DFT results

ThCr2Si2-type Pd2LaAs2 by optB88-vdW => lattice constant a 4.361 Å, lattice constant c 10.476 Å
Ag2Gd [I4/mmm] by r2SCAN+rVV10 => lattice constant a 3.717 Å, lattice constant c 9.263 Å; vs expt.: a = 3.728, c = 9.296 Å (MoSi2 type, X-ray diffraction)
A15 Mo3Ga [Pm-3n] by revPBE+D3 => lattice constant a 4.888 Å; vs expt.: a = 4.945 Å (300 K, diffraction)
pyrite-type SiP2 by optB86b-vdW => lattice constant a 5.736 Å; vs expt.: a = 5.704 Å (cubic pyrite-type, powder X-ray diffraction)
rock-salt CaS by r2SCAN+rVV10 => lattice constant a 5.674 Å; vs expt.: a = 5.689 Å (rock salt, 298 K, X-ray diffraction)
thiospinel Cr2MnS4 by PBE+D3 (remark: D3 may have made this false) => lattice constant a 9.976 Å; vs expt.: a = 10.11 Å (spinel)
cubic Ag3PO4 by RPBE => lattice constant a 6.229 Å; vs expt.: a = 6.01 Å (H2_1, diffraction)
NbAgO3 [Pbcm] by vdW-DF-cx => lattice constant a 5.540 Å, lattice constant b 5.611 Å, lattice constant c 15.563 Å; vs expt.: a = 5.546, b = 5.603, c = 15.636 Å (292 K, diffraction, on the paper's own axes)
BaNaP3O9 [P212121] by optB86b-vdW => lattice constant a 5.739 Å, lattice constant b 11.070 Å, lattice constant c 12.300 Å; vs expt.: a = 5.785, b = 11.055, c = 12.278 Å (diffraction, on the paper's own axes)
Na2ZnGe2Se6 [I4/mcm] by HSE06 => lattice constant a 7.927 Å, lattice constant c 18.948 Å; vs expt.: a = 7.757, c = 18.734 Å (293 K, diffraction)
YVO4 [I41/amd] by PBE+U => lattice constant a 7.189 Å, lattice constant c 6.322 Å; vs expt.: a = 7.118, c = 6.289 Å (zircon type, single crystal)
CaC2-type LuC2 by rev-vdW-DF2 => lattice constant a 3.546 Å, lattice constant c 6.030 Å; vs expt.: a = 3.563, c = 5.964 Å (CaC2 type, 297 K, neutron diffraction)
CsCl-type CsI by HSE06 => lattice constant a 4.648 Å; vs expt.: a = 4.566 Å (single crystal)
antifluorite Be2B [Fm-3m] by revPBE+D3 => lattice constant a 4.467 Å; vs expt.: a = 4.661 Å (fluorite type)
V2Ba2Te2O11 [P21/m] by PBEsol => lattice constant a 7.457 Å, lattice constant b 7.641 Å, lattice constant c 9.527 Å, cell angle β 93.65 degrees
Li6Rb5B11O22 [C2] by BEEF-vdW => lattice constant a 11.871 Å, lattice constant b 7.150 Å, lattice constant c 14.123 Å, cell angle β 107.66 degrees